Simulation summary

crystal	space group	system	theory	volume [Å³ per atom]	expt.
LaInAlGe₂	P3m1, #156	-	r2SCAN meta-GGA	24.4	-
TiAu₂	I4/mmm, #139	-	HISS	17.2	volume 16.74 Å³/atom (diffraction)
Rh₄Bi₄Se₃S	R3, #146	+0.8% uniaxial strain along [11-20]	r2SCAN meta-GGA	20.9	-
2H-tungsten diselenide	-	-	GFN1-xTB (tight binding)	18.9	volume 20.26 Å³/atom (diffraction)